How well do first-principles methods describe KNa2BN2 (I4/mmm)?

Lattice constant a. Calculations give 4.102 Å with DFT (LDA), 4.202 Å with DFT (r2SCAN) and 4.215 Å with hybrid DFT (HSE06). Experiment gives 4.236 Å (X-ray powder diffraction).

Lattice constant c. Calculations give 10.23 Å with DFT (LDA), 10.33 Å with hybrid DFT (HSE06) and 10.26 Å with DFT (r2SCAN). In the lab it is 10.301 Å (X-ray powder diffraction).